Simulation summary

Calculations on Hg3Bi2S2Cl8 in C2/m ((001) plane strained biaxially by -2%) with r2SCAN+D3(BJ) yield a cell volume per atom of 26.2 Å³ per atom. Experiment gives unstrained Hg3Bi2S2Cl8 (C2/m) a volume of 26.40 Å³/atom (293 K, diffraction).